First-principles data

Task: estimate the r²SCAN result for Sn2Cu3Ag3 (space group Pm) (under uniaxial strain of +1% in the [001] direction).
Answer: N(E) within ~0.2 eV of E_F 0.246 states/eV per atom, E(ε) − E(0) 0.166 meV per atom and uniaxial stress σ (positive in tension) 0.455 GPa

Task: estimate the r2SCAN+D3(BJ) result for ordered Al0.5In0.5CuO2 (space group P-3m1).
Answer: volume per atom 11.6 Å³/atom

Task: estimate the vdW-DF2 result for scheelite-type MoSrO4 (under uniaxial strain of +1% in the [001] direction).
Answer: theoretical minimum direct energy gap 3.564 eV

Task: estimate the GGA-PBEsol result for AlInO3 (space group Cm) ((010) in-plane biaxial strain of -1%).
Answer: theoretical minimum direct energy gap 2.015 eV

As measured, unstrained BN (P63/mmc) has a volume of 9.04 Å³/atom (diffraction).
Task: estimate the GFN1-xTB (tight binding) result for hexagonal BN (under uniaxial strain of -0.8% in the [11-20] direction).
Answer: volume per atom 9.1 Å³/atom

Task: estimate the GGA-PBEsol result for AuAgCo2 (space group P-6m2) (under uniaxial strain of +0.75% in the [1-100] direction).
Answer: magnetic moment per atom 0.91 Bohr magnetons per atom

Q: What does r²SCAN give for ordered Sn0.125Si0.875 (space group P-43m) (keeping the Si7Ge lattice)?
A: The theoretical band-gap energy is 0.27 eV.

Q: What does GGA-PBEsol give for Ni2Pt3Mn (space group P2/m)?
A: The mass density is 15.95 g/cc, the average nearest-neighbor distance ⟨d_NN⟩ is 2.605 Å, the length of lattice vector a is 7.640 Å, the lattice parameter b is 2.720 Å, the length of lattice vector c is 8.117 Å and the conventional-cell β is 110.8 degrees.

As measured, unstrained Ni3Co (alloy, Fm-3m) has a saturation moment per atom of 0.9625 μB (magnetic induction).
Q: What does vdW-DF-cx give for Ni3Co (space group Cmmm) ((001) in-plane biaxial strain of -2%)?
A: The magnetic moment per atom is 0.87 Bohr magnetons per atom.

Q: What does GGA-PBE give for CdO (space group Fm-3m)?
A: The G_H is 43.59 GPa, the modulus of elasticity (Hill average) is 117.3 GPa, the C11 is 179.8 GPa, the C12 is 100.7 GPa, the C44 is 46.51 GPa and the Voigt-Reuss-Hill Poisson ratio ν_VRH is 0.346.

Q: What does MACE-MPA-0 (machine-learned potential) give for NiCoSi4 (space group P4/mmm) ((001) in-plane biaxial strain of +2%)?
A: The volume per atom is 13.3 Å³/atom.

Task: estimate the GGA-PBEsol result for ordered GeS0.5Se0.5 (space group R-3m).
Answer: volume per atom 20.2 Å³/atom

Task: estimate the HSE06@PBE result for ZnHF (space group F-43m).
Answer: theoretical minimum direct energy gap 3.291 eV

Task: estimate the vdW-DF-C09 result for ordered Sc0.5Al0.5N (space group P4/mmm).
Answer: volume per atom 10.0 Å³/atom

Task: estimate the GLLB-SC result for GaPO4 (space group I-4) (remark: doubtful).
Answer: reciprocal of the direction-averaged inverse hole effective mass 5.382 mₑ

Q: What does PET-OMat-S (machine-learned potential) give for VSi2C2Sn (space group P3m1)?
A: The formation energy from the elements is 0.24 eV per atom.